We ran PBE on GeSi2N4 (P21/m) (+1% biaxial strain in the (100) plane) and found that its d_max from N to its first coordination shell is 1.866 Å and its lattice strain perpendicular to the (100) planes is -0.730 %.

When PbGeBi2 (R3m) is calculated with rev-vdW-DF2, the DOS near EF (about ±0.2 eV) is 0.511 states/eV per atom and the average band velocity magnitude at EF is 7.159 10⁵ m/s.

When hexagonal diamond Si (+3.6% biaxial strain in the (0001) plane) is calculated with PBEsol, the lowest zone-center optical phonon frequency (negative if imaginary) is 93.24 cm⁻¹.

When LiCoF4 (P21/c) (+2% uniaxial strain along [010]) is calculated with PBE, the mean atomic volume is 11 A^3/atom. Experiment gives unstrained LiCoF4 (P21/c) a volume of 10.61 Å³/atom (diffraction).

When TiVS2Se2 (P2/m) is calculated with PBE+D3(BJ), the net magnetization is 0.1 μ_B/atom.

When L12 NbZn3 (Pm-3m) is calculated with LDA, the DOS near EF (about ±0.2 eV) is 0.340 states/eV per atom and the average band velocity magnitude at EF is 5.554 10⁵ m/s.

We ran HSE03 on infinite-layer SrFeO2 (spins ferromagnetic) and found that its net magnetization is 1.0 μ_B/atom.

We ran PET-OMAD-S (machine-learned potential) on Ga4P2SbAs (Cm) (-1.2% biaxial strain in the (001) plane) and found that its mean atomic volume is 22 A^3/atom.

When ZrWC2 (P-6m2) is calculated with PET-OMat-S (machine-learned potential), the bulk modulus K is 267 GPa.

When Ga2Al2PAs3 (Cm) is calculated with PBEsol, the a is 13.16 Å, the cell length b is 3.973 Å, the unit-cell parameter c is 6.874 Å, the ρ_calc is 4.214 g/cc, the mean distance to the closest neighbouring atom is 2.409 Å and the cell angle beta (conventional cell) is 100.1 degrees.

When a sheet of Sn3SSe5 (+1% biaxial strain in its plane) is calculated with r²SCAN (remark: doubtful), the electron affinity (EA) is 5.2 eV.

When L10 FePd (P4/mmm) (at 2.5 GPa) is calculated with PET-OMat-S (machine-learned potential) (remark: without LO-TO splitting), the highest Γ-point phonon frequency is 259 cm⁻¹.

When ZrPt3Si3Ge (Pm) (+2% biaxial strain in the (001) plane) is calculated with PBEsol, the mean atomic volume is 16 A^3/atom.

We ran PBE+D3(BJ) on ordered SnSSe0.5Te0.5 (P3m1) (P3m1 order with 30% unlike pairs) and found that its ΔHf is -0.3 eV atom⁻¹.

When Ga4N3Sb (P3m1) (at 1 GPa) is calculated with rev-vdW-DF2, the theoretical bandgap energy is 0.0 eV.

When ε-InSe (-2% biaxial strain in the (0001) plane) is calculated with PBE+D3(BJ), the lattice strain perpendicular to the (0001) planes is 1.462 %.